We ran DFT (PBEsol) on AgAuB2C2 (P-3m1, no. 164) and found that its density of states within about 0.2 eV of the Fermi energy is 0.245 states/eV per atom.
We ran MACE-MPA-0 (machine-learned potential) on Co5Pt3Ni2 (P2/m, no. 10) (remark: without LO-TO splitting) and found that its highest Γ-point phonon frequency is 243 cm-1.
We ran DFT (PBE) on PbAl2HfO6 (Imm2, no. 44) (biaxially strained by -1% in the (010) plane) and found that its lattice parameter a is 5.395 Å, its b lattice parameter is 7.602 Å, its c-axis lattice parameter is 5.233 Å, its calculated density is 8.289 g/cm^3, its mean nearest-neighbour distance is 1.972 Å and its shortest center-to-vertex distance in the O coordination polyhedron is 1.863 Å.
When Ag5NiSn2 (Pmm2, no. 25) (under 6 GPa) is calculated with vdW-DF2, the calculated band gap is 0.00 eV.
When rock-salt ScN (Fm-3m, no. 225) is calculated with PET-MAD-S 1.6 (machine-learned potential), the bulk modulus is 202 GPa. When it is measured, the bulk modulus is 221 GPa (powder, synchrotron XRD in a diamond anvil cell to 53.9 GPa).
When CaCoNiP2 (I-4m2, no. 119) (in the CaCoNiAs2 lattice) is calculated with r2SCAN meta-GGA, the density of states within about 0.2 eV of the Fermi energy is 0.780 states/eV per atom.
We ran DFT (PBEsol) on Cu (Fm-3m, no. 225) (under 6 GPa) and found that its cell volume per atom is 11.0 Å³ per atom. Experiment gives Cu (Fm-3m) at ambient pressure a volume of 11.81 Å³/atom (diffraction).
We ran rVV10 on an ultrathin sheet of MoReS3Se and found that its density of states within about 0.2 eV of the Fermi energy is 0.562 states/eV per atom.
We ran DFT (PBEsol) on CuGaCl4 (Cmmm, no. 65) (under 4 GPa) and found that its cell volume per atom is 18.7 Å³ per atom. Measurements on CuGaCl4 (P-42c) at ambient pressure find a volume of 24.90 Å³/atom (288 K, diffraction).
When Ti (Fm-3m, no. 225) is calculated with EAM (force field), the bulk modulus is 99 GPa. When Ti (hcp, P63/mmc) is measured, the bulk modulus is 106 GPa.
When HfWO4 (Pc) (+1% biaxial strain in the (001) plane) is calculated with DFT-LDA, the density of states within about 0.4 eV of the Fermi energy is 0.325 states/eV per atom, the total energy per atom referenced to zero strain is 2.278 meV per atom and the average in-plane normal stress (+ tensile, − compressive) is 3.461 GPa.
We ran PET-OMat-S+D3(BJ) (machine-learned potential) on ordered In0.75Ga0.25Se0.5S0.5 (P3m1, no. 156) (+3% (0001) biaxial strain, out-of-plane dimension fixed) and found that its total energy per atom referenced to zero strain is 13.36 meV per atom and its average in-plane normal stress (+ tensile, − compressive) is 2.541 GPa.